First-principles data

- Zr2N in P4_2/mnm, No. 136: r2SCAN meta-GGA modulus of the nitrogen nuclear quadrupole coupling e²Qq/h 0.087 MHz, highest zero-field quadrupole resonance frequency of the N nuclei 0.082 MHz
- Ba4Co2Se4I5 in I4/m: r2SCAN+rVV10 modulus of the cobalt nuclear quadrupole coupling e²Qq/h 101 MHz, highest zero-field quadrupole resonance frequency of the Co nuclei 21.7 MHz, electric field gradient Vzz at Se -16.1 ×10²¹ V/m², Se-site field-gradient asymmetry parameter 0.75
- Al2SrSb2O7 in R32, No. 155: r2SCAN meta-GGA modulus of the aluminum nuclear quadrupole coupling e²Qq/h 1.62 MHz, highest zero-field quadrupole resonance frequency of the Al nuclei 0.487 MHz, electric field gradient Vzz at Sb -34.6 ×10²¹ V/m², Sb-site field-gradient asymmetry parameter 0.00, modulus of the antimony nuclear quadrupole coupling e²Qq/h 454 MHz, highest zero-field quadrupole resonance frequency of the Sb nuclei 136 MHz
- Al2ScLa3O9 in P-3m1, No. 164: r2SCAN meta-GGA modulus of the aluminum nuclear quadrupole coupling e²Qq/h 0.414 MHz, highest zero-field quadrupole resonance frequency of the Al nuclei 0.124 MHz
- RuB in P63/mmc: r2SCAN meta-GGA modulus of the boron nuclear quadrupole coupling e²Qq/h 0.525 MHz, highest zero-field quadrupole resonance frequency of the B nuclei 0.263 MHz
- HgPtCs2H6 in P-3m1, No. 164: r2SCAN meta-GGA modulus of the hydrogen nuclear quadrupole coupling e²Qq/h 0.089 MHz, highest zero-field quadrupole resonance frequency of the H nuclei 0.068 MHz
- BiAu2La in P6_3/mmc, No. 194: r2SCAN+rVV10 modulus of the bismuth nuclear quadrupole coupling e²Qq/h 546 MHz, highest zero-field quadrupole resonance frequency of the Bi nuclei 91.1 MHz
- Re2Cs3NCl10 in I4/mmm, No. 139: r2SCAN+rVV10 modulus of the nitrogen nuclear quadrupole coupling e²Qq/h 2.62 MHz, highest zero-field quadrupole resonance frequency of the N nuclei 1.97 MHz
- manganese disulfide in Pnnm, No. 58: r2SCAN meta-GGA modulus of the sulfur nuclear quadrupole coupling e²Qq/h 7.21 MHz, highest zero-field quadrupole resonance frequency of the S nuclei 4.01 MHz
- ZnAu3Pd4 in I4/mmm, No. 139: r2SCAN meta-GGA modulus of the zinc nuclear quadrupole coupling e²Qq/h 1.97 MHz, highest zero-field quadrupole resonance frequency of the Zn nuclei 0.590 MHz
- CdK2CsBr5 in I4/mcm, No. 140: r2SCAN+rVV10 modulus of the potassium nuclear quadrupole coupling e²Qq/h 2.05 MHz, highest zero-field quadrupole resonance frequency of the K nuclei 1.02 MHz, electric field gradient Vzz at Cd -4.44 ×10²¹ V/m², Cd-site field-gradient asymmetry parameter 0.00
- EuHAsO4 in P2/c, No. 13: r2SCAN meta-GGA modulus of the hydrogen nuclear quadrupole coupling e²Qq/h 0.030 MHz, highest zero-field quadrupole resonance frequency of the H nuclei 0.030 MHz, electric field gradient Vzz at As -9.90 ×10²¹ V/m², As-site field-gradient asymmetry parameter 0.64, modulus of the arsenic nuclear quadrupole coupling e²Qq/h 74.5 MHz, highest zero-field quadrupole resonance frequency of the As nuclei 39.7 MHz
- Sr2Zn2Ga3 in C2/m: r2SCAN meta-GGA modulus of the zinc nuclear quadrupole coupling e²Qq/h 13.1 MHz, highest zero-field quadrupole resonance frequency of the Zn nuclei 3.52 MHz
- lithium aluminum hydride in I4_1/a, No. 88: r2SCAN+rVV10 modulus of the aluminum nuclear quadrupole coupling e²Qq/h 5.92 MHz, highest zero-field quadrupole resonance frequency of the Al nuclei 1.78 MHz, electric field gradient Vzz at H 0.88 ×10²¹ V/m², H-site field-gradient asymmetry parameter 0.17, modulus of the hydrogen nuclear quadrupole coupling e²Qq/h 0.061 MHz, highest zero-field quadrupole resonance frequency of the H nuclei 0.048 MHz; vs lab value: LiAlH4 (P21/c): quadrupole coupling = 3.9 MHz (for Al, for ²⁷Al)
- Co9ZrMg2 in R-3m, No. 166: r2SCAN meta-GGA modulus of the zirconium nuclear quadrupole coupling e²Qq/h 39.4 MHz, highest zero-field quadrupole resonance frequency of the Zr nuclei 11.8 MHz
- BaPd4Ga4 in I4/m: r2SCAN meta-GGA modulus of the palladium nuclear quadrupole coupling e²Qq/h 58.1 MHz, highest zero-field quadrupole resonance frequency of the Pd nuclei 17.3 MHz, electric field gradient Vzz at Ga 10.6 ×10²¹ V/m², Ga-site field-gradient asymmetry parameter 0.37, modulus of the gallium nuclear quadrupole coupling e²Qq/h 43.8 MHz, highest zero-field quadrupole resonance frequency of the Ga nuclei 22.4 MHz
- PtTaZr2 in P4/mmm, No. 123: r2SCAN meta-GGA modulus of the tantalum nuclear quadrupole coupling e²Qq/h 1898 MHz, highest zero-field quadrupole resonance frequency of the Ta nuclei 407 MHz
- VNbO4 in P2_1/c, No. 14: r2SCAN+U modulus of the vanadium nuclear quadrupole coupling e²Qq/h 9.10 MHz, highest zero-field quadrupole resonance frequency of the V nuclei 1.87 MHz
- Mo3Ru2N in P4132: r2SCAN meta-GGA modulus of the ruthenium nuclear quadrupole coupling e²Qq/h 10.2 MHz, highest zero-field quadrupole resonance frequency of the Ru nuclei 3.06 MHz, electric field gradient Vzz at N 0.17 ×10²¹ V/m², N-site field-gradient asymmetry parameter 0.00, modulus of the nitrogen nuclear quadrupole coupling e²Qq/h 0.083 MHz, highest zero-field quadrupole resonance frequency of the N nuclei 0.062 MHz
- MgBaSe2 in Pnma, No. 62: r2SCAN+rVV10 modulus of the magnesium nuclear quadrupole coupling e²Qq/h 4.31 MHz, highest zero-field quadrupole resonance frequency of the Mg nuclei 1.19 MHz
- HfZrNi4Ga2 in P-6m2: r2SCAN meta-GGA modulus of the zirconium nuclear quadrupole coupling e²Qq/h 23.6 MHz, highest zero-field quadrupole resonance frequency of the Zr nuclei 7.08 MHz, electric field gradient Vzz at Ga 11.1 ×10²¹ V/m², Ga-site field-gradient asymmetry parameter 0.00, modulus of the gallium nuclear quadrupole coupling e²Qq/h 45.8 MHz, highest zero-field quadrupole resonance frequency of the Ga nuclei 22.9 MHz
- AlPdNi4P in P4/mmm, No. 123: r2SCAN meta-GGA modulus of the aluminum nuclear quadrupole coupling e²Qq/h 0.555 MHz, highest zero-field quadrupole resonance frequency of the Al nuclei 0.166 MHz, electric field gradient Vzz at P 1.33 ×10²¹ V/m², P-site field-gradient asymmetry parameter 0.00
- AuNiLaCa in Amm2, No. 38: r2SCAN meta-GGA modulus of the lanthanum nuclear quadrupole coupling e²Qq/h 14.9 MHz, highest zero-field quadrupole resonance frequency of the La nuclei 2.86 MHz, electric field gradient Vzz at Ni -4.21 ×10²¹ V/m², Ni-site field-gradient asymmetry parameter 0.96, modulus of the nickel nuclear quadrupole coupling e²Qq/h 16.5 MHz, highest zero-field quadrupole resonance frequency of the Ni nuclei 9.42 MHz
- In2CuSe3I in Cm, No. 8: r2SCAN+rVV10 modulus of the iodine nuclear quadrupole coupling e²Qq/h 854 MHz, highest zero-field quadrupole resonance frequency of the I nuclei 239 MHz
- CsScUS5 in Cmcm: r2SCAN+rVV10 modulus of the scandium nuclear quadrupole coupling e²Qq/h 8.32 MHz, highest zero-field quadrupole resonance frequency of the Sc nuclei 1.63 MHz
- Al2Mo2V5 in P-1, No. 2: r2SCAN meta-GGA modulus of the aluminum nuclear quadrupole coupling e²Qq/h 5.60 MHz, highest zero-field quadrupole resonance frequency of the Al nuclei 1.55 MHz
- BiMg2Na2As in P4mm, No. 99: r2SCAN+rVV10 modulus of the bismuth nuclear quadrupole coupling e²Qq/h 188 MHz, highest zero-field quadrupole resonance frequency of the Bi nuclei 31.3 MHz, electric field gradient Vzz at As -2.66 ×10²¹ V/m², As-site field-gradient asymmetry parameter 0.00, modulus of the arsenic nuclear quadrupole coupling e²Qq/h 20.0 MHz, highest zero-field quadrupole resonance frequency of the As nuclei 9.99 MHz
- Nb4SnC2S in P-6m2: r2SCAN meta-GGA modulus of the sulfur nuclear quadrupole coupling e²Qq/h 5.12 MHz, highest zero-field quadrupole resonance frequency of the S nuclei 2.56 MHz
- ZrMnSe4 in P2/m, No. 10: r2SCAN+rVV10 modulus of the zirconium nuclear quadrupole coupling e²Qq/h 8.49 MHz, highest zero-field quadrupole resonance frequency of the Zr nuclei 2.39 MHz
- Zr2CoAs in P21/m: r2SCAN meta-GGA modulus of the arsenic nuclear quadrupole coupling e²Qq/h 7.17 MHz, highest zero-field quadrupole resonance frequency of the As nuclei 3.73 MHz
- RuNiMo in P2_1/m, No. 11: r2SCAN meta-GGA modulus of the nickel nuclear quadrupole coupling e²Qq/h 6.37 MHz, highest zero-field quadrupole resonance frequency of the Ni nuclei 3.19 MHz, electric field gradient Vzz at Ru -2.60 ×10²¹ V/m², Ru-site field-gradient asymmetry parameter 0.57, modulus of the ruthenium nuclear quadrupole coupling e²Qq/h 28.9 MHz, highest zero-field quadrupole resonance frequency of the Ru nuclei 8.20 MHz
- MgBaSbF7 in P2_1/c, No. 14: r2SCAN meta-GGA modulus of the magnesium nuclear quadrupole coupling e²Qq/h 5.56 MHz, highest zero-field quadrupole resonance frequency of the Mg nuclei 1.63 MHz, electric field gradient Vzz at Sb -19.8 ×10²¹ V/m², Sb-site field-gradient asymmetry parameter 0.11, modulus of the antimony nuclear quadrupole coupling e²Qq/h 259 MHz, highest zero-field quadrupole resonance frequency of the Sb nuclei 77.6 MHz